Simulation summary

Crystal & Symmetry & Method & Remark & Result & experiment \\
\hline
rhombohedral LaGaO3 & R-3c & DFT-HSE06 & - & calculated minimum direct energy gap 5.63 eV; calculated band gap with SOC 5.49 eV; density ρ 7.26 g cm⁻³; decomposition energy (negative if stable) 17 meV per atom & LaGaO3 (orthorhombic perovskite, Pnma): band gap 4.4 eV; LaGaO3 (perovskite, Pnma): density 7.208 g/cm³ (from unit-cell volume) \\
Cu2TeCl2 & R3 & DFT-HSE06 & - & calculated minimum direct energy gap 1.40 eV; calculated band gap with SOC 1.14 eV & - \\
chalcopyrite GaAgS2 & I-42d, no. 122 & DFT-HSE06 & - & calculated minimum direct energy gap 2.25 eV; calculated band gap with SOC 2.24 eV & band gap 2.69 eV (chalcopyrite, 300 K, direct), band gap 2.73 eV (direct) \\
fergusonite TaTbO4 & - & DFT-HSE06 & 4f levels left out & calculated minimum direct energy gap 5.87 eV; calculated band gap with SOC 5.67 eV & band gap 4.0 eV (optical transmittance) \\
In3AgAs2Se2 & P-4m2, no. 115 & HSE06+D3 & - & calculated minimum direct energy gap 0.61 eV; calculated band gap with SOC 0.51 eV; density ρ 5.81 g cm⁻³; decomposition energy (negative if stable) 11 meV per atom & - \\
YInS3 (yttrium indium sulfide) & P21/m, no. 11 & HSEsol & - & calculated minimum direct energy gap 3.01 eV; calculated band gap with SOC 2.98 eV; density ρ 3.68 g cm⁻³ & - \\
SrAl2O4 & P21 & r2SCANh & - & calculated minimum direct energy gap 5.88 eV; density ρ 3.58 g cm⁻³; decomposition energy (negative if stable) -7 meV per atom & optical gap 6.5 eV (onset of fundamental absorption in VUV spectra) \\
BaCa2As2O8 & R-3, no. 148 & DFT-HSE06 & - & calculated minimum direct energy gap 6.10 eV & - \\
AlGe (aluminum germanide) & Pnnm, no. 58 & DFT-r2SCAN & - & calculated minimum direct energy gap 0.29 eV & - \\
YPO4 & P21/c, no. 14 & DFT-HSE06 & - & calculated minimum direct energy gap 7.63 eV & YPO4 (I41/amd): optical gap 8.55 eV (powder, 7 K, exciton peak in VUV luminescence excitation spectrum) \\
Bi4Te3S3 & R3m & HSE06+D3 & - & calculated minimum direct energy gap 0.56 eV; calculated band gap with SOC 0.10 eV; density ρ 7.72 g cm⁻³; decomposition energy (negative if stable) 15 meV per atom & Bi2Te1.5S1.5 (alloy, R-3m): band gap 0.2 eV (ARPES at 10-80 K) \\
BaP2 & P21/c & DFT-HSE06 & - & calculated minimum direct energy gap 1.14 eV; calculated band gap with SOC 1.14 eV & - \\